Calculations on Zr2NiGa in P4/mmm with SG4 yield a near-Fermi-level density of states (DOS, window half-width ≈ 0.2 eV) of 0.879 states/eV per atom and an average Fermi velocity of 2.942 10⁵ m/s.

With DFT-LDA, we obtain for Ti4MoGeSi2 in Imm2 ((001)-plane biaxial strain: -2.4%) a near-Fermi-level density of states (DOS, window half-width ≈ 0.2 eV) of 0.674 states/eV per atom.

Calculations on MgPd4Ag4 in I4/mmm with GGA-PBEsol yield a near-Fermi-level density of states (DOS, window half-width ≈ 0.2 eV) of 0.351 states/eV per atom.

Calculations on CsCl-type FeSi with revTPSS yield a near-Fermi-level density of states (DOS, window half-width ≈ 0.2 eV) of 0.313 states/eV per atom and an average Fermi velocity of 1.771 10⁵ m/s.

With HSE, we obtain for LiCoN in Pmn2_1 ((010)-plane biaxial strain: +1.5%) a near-Fermi-level density of states (DOS, window half-width ≈ 0.2 eV) of 0.288 states/eV per atom.

With revTPSS, we obtain for ZrCuGa in P6_3/mmc a near-Fermi-level density of states (DOS, window half-width ≈ 0.2 eV) of 0.772 states/eV per atom.

With GGA-PBEsol, we obtain for Ta3W2Mo3 in Pmmm (+2% biaxial strain in the (001) plane) a near-Fermi-level density of states (DOS, window half-width ≈ 0.2 eV) of 0.523 states/eV per atom, a strain-induced change in total energy of 18.82 meV atom⁻¹ and an average of the two in-plane principal stresses (tension taken as positive) of 9.267 GPa.

Calculations on FeZn2Al6 in P-62m with r²SCAN yield a near-Fermi-level density of states (DOS, window half-width ≈ 0.2 eV) of 0.368 states/eV per atom.

As measured, Ni3Al (Pm-3m) has an ordered moment of 0.075 μB (cubic Cu3Au type (L1_2), for Ni, magnetisation). Calculations on gamma′-Ni3Al with vdW-DF2 yield a near-Fermi-level density of states (DOS, window half-width ≈ 0.2 eV) of 0.958 states/eV per atom, an average Fermi velocity of 2.320 10⁵ m/s, a degree of spin polarisation around EF of -44.41 % and a largest on-site spin moment of 0.244 μB.

Calculations on Ta5Mn3 in P4/mmm (+2.25% uniaxial strain along [001]) with GGA-PBEsol yield a near-Fermi-level density of states (DOS, window half-width ≈ 0.2 eV) of 0.385 states/eV per atom, a strain-induced change in total energy of 6.382 meV atom⁻¹ and an applied uniaxial stress (σ > 0 for tension) of 6.182 GPa.

Calculations on LaZrPd6 in P4/mmm (+1.5% uniaxial strain along [100], other dimensions held) with HSE yield a near-Fermi-level density of states (DOS, window half-width ≈ 0.2 eV) of 0.162 states/eV per atom.

Calculations on inverse Heusler Ti2FeGa in F-43m with mBEEF yield a near-Fermi-level density of states (DOS, window half-width ≈ 0.2 eV) of 1.655 states/eV per atom and an average Fermi velocity of 1.534 10⁵ m/s.

Calculations on V3Co in Pm-3n (ε = +3% along [110], all other strain components zero) with GGA-PBEsol (remark: doubtful: the average over energy may be far from the value at the Fermi level itself, and can even change the other way) yield a near-Fermi-level density of states (DOS, window half-width ≈ 0.2 eV) of 0.804 states/eV per atom.

Calculations on ZrSi in Cmmm with optB88-vdW yield a near-Fermi-level density of states (DOS, window half-width ≈ 0.2 eV) of 0.441 states/eV per atom and an average Fermi velocity of 4.528 10⁵ m/s.

Calculations on Pb2Mo2NO5 in P4/mmm with r²SCAN yield a near-Fermi-level density of states (DOS, window half-width ≈ 0.2 eV) of 0.264 states/eV per atom.

Calculations on IrRh6In in P4/mmm with WC yield a near-Fermi-level density of states (DOS, window half-width ≈ 0.2 eV) of 0.911 states/eV per atom.

With HSE03, we obtain for Sc5Co4Ge in P4/mmm a near-Fermi-level density of states (DOS, window half-width ≈ 0.2 eV) of 0.336 states/eV per atom, a degree of spin polarisation around EF of -2.68 % and a largest on-site spin moment of 1.659 μB.

Calculations on TaV2Si6 in C222 (P = 7.5 GPa) with r²SCAN yield a near-Fermi-level density of states (DOS, window half-width ≈ 0.2 eV) of 0.438 states/eV per atom.

Calculations on PbHgS2 in P4/mmm with DFT-LDA yield a near-Fermi-level density of states (DOS, window half-width ≈ 0.2 eV) of 0.227 states/eV per atom, an average Fermi velocity of 7.488 10⁵ m/s, a Voigt–Reuss–Hill shear modulus of 28.29 GPa, an E_VRH of 75.14 GPa, a stiffness matrix element C11 of 109.7 GPa and a stiffness matrix element C12 of 66.45 GPa.

With HSE03, we obtain for PdPtSi2 in P4mm (uniaxial strain ∥ [100]: -0.5%) a near-Fermi-level density of states (DOS, window half-width ≈ 0.2 eV) of 0.149 states/eV per atom, a strain-induced change in total energy of 0.006 meV atom⁻¹ and an applied uniaxial stress (σ > 0 for tension) of -0.212 GPa.

Calculations on YNi2Zn in Pmma (+2.4% shear strain between [100] and [001]) with DFT-LDA yield a near-Fermi-level density of states (DOS, window half-width ≈ 0.2 eV) of 0.705 states/eV per atom.

Calculations on Co3Pt2Ni in P3m1 with HSE yield a near-Fermi-level density of states (DOS, window half-width ≈ 0.2 eV) of 0.316 states/eV per atom, a degree of spin polarisation around EF of -15.21 % and a largest on-site spin moment of 2.294 μB.

With GGA-PBEsol, we obtain for CaIr2Sn7 in I4/mmm a near-Fermi-level density of states (DOS, window half-width ≈ 0.2 eV) of 0.434 states/eV per atom, a Voigt–Reuss–Hill shear modulus of 27.02 GPa, an E_VRH of 73.12 GPa, a stiffness matrix element C11 of 127.5 GPa, a stiffness matrix element C12 of 75.71 GPa and a stiffness matrix element C13 of 58.88 GPa.

Calculations on RuAgCu2 in P2/m (+1.2% biaxial strain in the (001) plane) with OFR2 yield a near-Fermi-level density of states (DOS, window half-width ≈ 0.2 eV) of 0.476 states/eV per atom, an average Fermi velocity of 4.755 10⁵ m/s, a strain-induced change in total energy of 4.542 meV atom⁻¹ and an average of the two in-plane principal stresses (tension taken as positive) of 4.323 GPa.